[Boltzmann equation in r2SCAN] CuHg2AlTe4 (#82), temperature: 300: mean κ_lat at room temperature obtained by solving the phonon Boltzmann equation with r2SCAN force constants = 1.19 W/(m·K), smallest principal value of the lattice thermal conductivity tensor at room temperature from the Boltzmann transport equation with r²SCAN = 1.17 W/(m·K), lattice thermal conductivity anisotropy ratio κ_max/κ_min at room temperature (BTE, r2SCAN) = 1.02, average frequency-normalised phonon broadening at room temperature at the r2SCAN level = 4.2 %, off-diagonal fraction κ_OD/κ_L at room temperature (BTE, r2SCAN) = 5.62 %
[r2SCAN, at 300 K with vibrations] CaGeO3 (I41/a): V(300 K) from r2SCAN with phonon contributions = 12.26 Å^3/atom [measured: CaGeO3 (Pnma): volume = 10.32 Å³/atom (diffraction)]
[r2SCAN meta-GGA] HfTa4Ru (#99): E_f = -0.22 eV per atom
[r2SCAN meta-GGA] TiSn5O12 (#7), (160) slab: surface energy = 1.32 J m-2
[r2SCAN+U+rVV10] Ba2CuF6 (Cmce): calculated band-gap energy = 2.84 eV
[r2SCAN meta-GGA] MnAlSi (P4/nmm), (110) surface: surface energy = 1.63 J m-2
[r2SCAN+rVV10] HfRhBi (P63mc): mass density = 12.78 g/cm^3, energy above the lowest-energy combination of other phases = 351 meV/atom, cohesive energy per atom = 5.41 eV per atom, N(E_F) = 0.56 per eV per atom
[Meep, on r2SCAN] Re3B (Cmcm): WGP extinction ratio at 365 nm = 41.2 dB, transmittance of the wire-grid polariser at a wavelength of 365 nm = 63 %
[time-dependent r2SCAN] Li5Si2B12 (P-1): main EELS peak energy (TDDFT) = 19.1 eV
[r2SCAN meta-GGA] ZnHf2S4 (#164): total magnetic moment per atom = 0.00 μB/atom
[a model fitted to full electron-phonon transport (PBEsol, on bands fitted to HSE06's, with spin-orbit coupling)] MgIn2SiP4 (#121), carriers: electrons: highest direction-averaged electron power factor (PF), modelled by a fit to full matrix elements = 18 μW/(cm K²)
[r2SCAN+rVV10] Ca2(O2)Cl2 (#12): average volume per atom = 19.2 Å^3/atom
[r2SCAN meta-GGA] BeZr6Cl12 (#2): mass density = 3.12 g/cm^3, energy above the lowest-energy combination of other phases = 10 meV/atom, cohesive energy per atom = 4.71 eV per atom
[Boltzmann equation in the hybrid HSE06] BaCu2GeO4 (#142), temperature: 300: HSE06-BTE ⟨κ_l⟩ at room temperature = 1.39 W/(m·K), lowest directional lattice thermal conductivity at room temperature from the Boltzmann transport equation with HSE06 = 1.07 W/(m·K), lattice thermal conductivity anisotropy ratio κ_max/κ_min at room temperature (BTE, HSE06) = 1.92, HSE06 mean relative line width of the phonon modes at room temperature from the Peierls-Boltzmann equation = 4.22 %, off-diagonal share of the lattice thermal conductivity at room temperature in an HSE06 BTE calculation = 35.05 %
[r2SCAN meta-GGA] Lu2Pt2O7 (#227), temperature: 300: largest principal value of the r2SCAN BTE lattice thermal conductivity tensor at room temperature = 14.99 W/(m·K), Tr(κ_L)/3 of the isotopically pure material at room temperature (BTE, r2SCAN functional) = 15.07 W/(m·K), proportion of heat-carrying phonon scattering due to four-phonon interactions in an r2SCAN BTE calculation at room temperature = 6.0 %, phonon mean free path at which the normalized cumulative κ_L reaches 0.5 (BTE with r2SCAN, T = 300 K) = 212.9 nm, a-axis lattice thermal conductivity at room temperature (r2SCAN, phonon BTE) = 14.99 W/(m·K), b-axis lattice thermal conductivity at room temperature from the Boltzmann transport equation with r2SCAN = 14.99 W/(m·K)
[r2SCAN meta-GGA] Hf8Ti3Ta5Al12 (#183): modulus of elasticity = 252 GPa
[r2SCAN meta-GGA] Ca3(BO3)2 (#58), (101) slab: ionization energy = 5.38 eV
[r2SCAN meta-GGA] Zr4Mo (#87): modulus of rigidity (G) = 38 GPa, modulus of elasticity = 100 GPa
[r2SCAN meta-GGA] Ac2O3 (#63): E_f = -3.59 eV per atom
[r2SCAN meta-GGA] MoZnGa3 (#166), (21-31) slab: surface energy = 0.76 J m-2
[r2SCAN meta-GGA] Bi2Rh2O7 (Fd-3m): E_f = -1.13 eV per atom
[r2SCAN meta-GGA] Ga3Al7Se15 (#8): mass density = 2.42 g/cm^3, energy above the lowest-energy combination of other phases = 39 meV/atom, cohesive energy per atom = 3.74 eV per atom
[HSE06 hybrid DFT] IrP2 (#61): calculated band-gap energy = 1.57 eV [measured: IrP2 (arsenopyrite, P21/c): optical gap = 1.0 eV (powder, 295 K, approximate, diffuse reflectance)]
[HSE06+D3] InGaO2 (#140): total magnetic moment per atom = 0.00 μB/atom